Within rSCAN, an atomically thin sheet of TaMoO4 in Pm, monoclinic (1 layer) is found to have a work function of 7.55 eV. L10 NiPt (110) (7.7 Å film) was studied in LDA (VWN), where its density of states within about 0.2 eV of the Fermi energy equals 1.770 states/eV per atom, its spin polarization near EF equals -46.66 % and its maximum spin magnetic moment on a single atom equals 0.743 μ_B. A neutral O vacancy in alpha-cristobalite SiO2 in P41212 (24-atom cell, O-rich) was studied in PBE (remark: doubtful: it includes the strain energy of another functional's geometry), where its defect formation enthalpy ΔHf equals 5.01 eV. Within PBEsol, C54-TiSi2 (001) (8.5 Å film) is found to have a work function of 3.77 eV. When TiSi2 (Fddd) is measured, the work function is 4 eV (approximate mid-value of reported values). fcc Pb (001) (12.3 Å film) was studied in PW91 (remark: doubtful: the k-mesh, or the interpolation on it, may be too coarse), where its density of states within about 0.2 eV of the Fermi energy equals 0.620 states/eV per atom. Within rev-vdW-DF2, GeSb2S2Te2 in R3m, rhombohedral (remark: doubtful) is found to have a harmonic average of the effective mass of holes over crystal directions of 0.955 mₑ. Within HSE06@PBE, CdHgZnTe3 in Imm2, orthorhombic is found to have a calculated minimum direct band gap of 0.963 eV. demicheleite-(I) (BiSI) was studied in r²SCAN, where its average electron effective mass equals 0.38 mₑ. Within LDA, Cu2BiSbS4 in Pmn21 (remark: doubtful: it includes the strain energy of another functional's geometry) is found to have an enthalpy of formation of -0.36 eV atom⁻¹. An atomically thin sheet of tungstenite (WS2) in P63/mmc, hexagonal (5 layers) was studied in PBE0@PBE, where its calculated minimum direct band gap equals 2.975 eV. Experiment gives bulk WS2 (P63/mmc) a smallest direct gap of 1.98 eV (300 K, A exciton transition energy, exciton binding not added). Within r²SCAN, Pt7Au in Fm-3m, cubic is found to have a bulk modulus of 256 GPa. A sheet of ZrTiSe4 in P2/m (1 layer) was studied in PBE+D3(BJ) (remark: doubtful), where its work function equals 5.25 eV. Within PBE, an atomically thin sheet of ordered ScSbSe0.5S1.5Te (remark: doubtful) is found to have a conduction band minimum below the vacuum level of 4.61 eV. An atomically thin sheet of BiSbTe3 was studied in HSE06, where its calculated max. energy gap near EF equals 1.145 eV and its calculated energy gap between occupied and unoccupied states equals 1.145 eV. Within PBEsol, Nb2W3 (010) in Fmmm, orthorhombic (9.0 Å film) is found to have a calculated band-gap energy of 0.00 eV. The (11-20) surface of NbVN2 in P3m1 (6.2 Å film) was studied in PBE, where its surface energy γ equals 1.36 J m⁻². The (110) surface of CaB6 in Pm-3m (8.8 Å film) was studied in PET-OMat-S (machine-learned potential), where its surface energy γ equals 2.78 J m⁻². Within r²SCAN, β-MoSi2 (0001) in P6222, hexagonal (6.6 Å film) is found to have a work function of 4.22 eV. In the lab, MoSi2 (I4/mmm) shows a work function of 4.5 eV. Within PBEsol, the (010) surface of MgCdHgTe3 in Imm2 (6.9 Å film) is found to have an IP of 5.22 eV. Within r²SCAN+rVV10, SnPtS2Se2 in C2/m, monoclinic is found to have a harmonic average of the effective mass of holes over crystal directions of 0.368 mₑ. Within HSE06, In2AlAs2Sb (010) in Imm2, orthorhombic (6.5 Å film) is found to have a calculated band-gap energy of 0.46 eV. Within PBEsol, an atomically thin sheet of orthorhombic GeS in Pnma, orthorhombic (2 layers) is found to have an IP of 4.95 eV. As measured, GeS (orthorhombic (GeS-type, Pnma)) has an ionisation energy of 5.7 eV (photoemission). Within PBE, a neutral cadmium vacancy (site 1 of 5) in Cd5HgSe5Te in P3m1, trigonal (36-atom cell, from the pure elements) (remark: doubtful: it includes the strain energy of another functional's geometry) is found to have a defect formation enthalpy ΔHf of 1.59 eV. WMoN (11-20) in R3m, rhombohedral (4.3 Å film) was studied in PBEsol, where its work function equals 4.22 eV. Ba3Zr2SnO9 in Cmmm, orthorhombic was studied in rigid-ion Morse (force field), where its bulk modulus equals 171 GPa. ordered Si0.5Ge0.5O2 in P-421m, tetragonal was studied in PET-OMat-S (machine-learned potential), where its volume per atom equals 8.9 Å³/atom. Arsenic on the antimony site in SrCuSb in P63/mmc, hexagonal (1 in 8) was studied in r²SCAN, where its length of lattice vector a equals 4.481 Å, its unit cell dimension c equals 8.868 Å, its ⟨dNN⟩ (dopant site, 3-fold coordination) equals 2.475 Å and its change in cell volume per atom equals -1.740 %. CaF2-type PtAl2 was studied in optB86b-vdW, where its density of states within about 0.2 eV of the Fermi energy equals 0.395 states/eV per atom and its mean magnitude of the group velocity on the Fermi surface equals 9.867 10⁵ m/s. Within LDA, the (010) surface of nisbite (NiSb2) (9.4 Å film) is found to have a density of states within about 0.2 eV of the Fermi energy of 0.534 states/eV per atom. Within PET-OMAD-S (machine-learned potential), HfTiN2 in P4/nmm is found to have a volume per atom of 10.5 Å³/atom. Within PW91, ZrBrCl in P4/nmm (remark: doubtful: it includes the strain energy of another functional's geometry) is found to have an enthalpy of formation of -0.90 eV atom⁻¹. Within RPBE, a neutral fluorine vacancy in LiBaGaF6 in P312, trigonal (27-atom cell) is found to have a total magnetic moment per cell of 1 μ_B and a maximum spin magnetic moment on a single atom of 0.535 μ_B.